Calculated properties

[AM05] stishovite (silica) [P4_2/mnm, tetragonal]: calculated energy gap = 5.0 eV; vs experiment: optical gap = 8.75 eV (single crystal, 290 K, optical absorption threshold)
[SevenNet-0 (machine-learned potential)] KTlSnF6 [P3m1, trigonal]: G_VRH = 8.89 GPa, E_Hill = 23.73 GPa, C11 = 41.76 GPa, C12 = 20.81 GPa, C13 = 15.83 GPa, C33 = 30.24 GPa